DFT results

## monoclinic CdHgIn8Sb8Se2 (No. 8)
PET-OMat-S (machine-learned potential) results
volume: 35.5 Å³ per atom

## rhombohedral ordered Sn0.25Ge0.75 (No. 148)
r2SCAN results
volume: 23.7 Å³ per atom

## orthorhombic YSI (No. 59)
r²SCAN+D3(BJ) results
volume: 34.2 Å³ per atom

## rhombohedral Ta6Al7 (No. 166)
PET-OMat-S (machine-learned potential) results
volume: 16.3 Å³ per atom

## orthorhombic Ba3SnCl2 (No. 71)
PBEsol results
volume: 36.2 Å³ per atom

## tetragonal Y5RhAu4 (No. 123)
PET-MAD-S 1.6 (machine-learned potential) results
volume: 22.6 Å³ per atom

## orthorhombic NbAu2 (No. 65)
PBEsol results
volume: 16.8 Å³ per atom
experiment: NbAu2 (P6/mmm): volume = 16.89 Å³/atom (diffraction)

## TiV3S8 (Immm)
PBEsol results
volume: 17.3 Å³ per atom

## tetragonal ZnAl (No. 123)
SevenNet-l3i5 (machine-learned potential) results
volume: 15.9 Å³ per atom

## Hf3ZrC2N2 (R3m)
PBEsol results
volume: 12.0 Å³ per atom

## Ta5NbIn2 (I4/mmm)
PBEsol results
volume: 18.4 Å³ per atom

## V6CrOs3Ru2 (Immm)
PBEsol results
volume: 13.0 Å³ per atom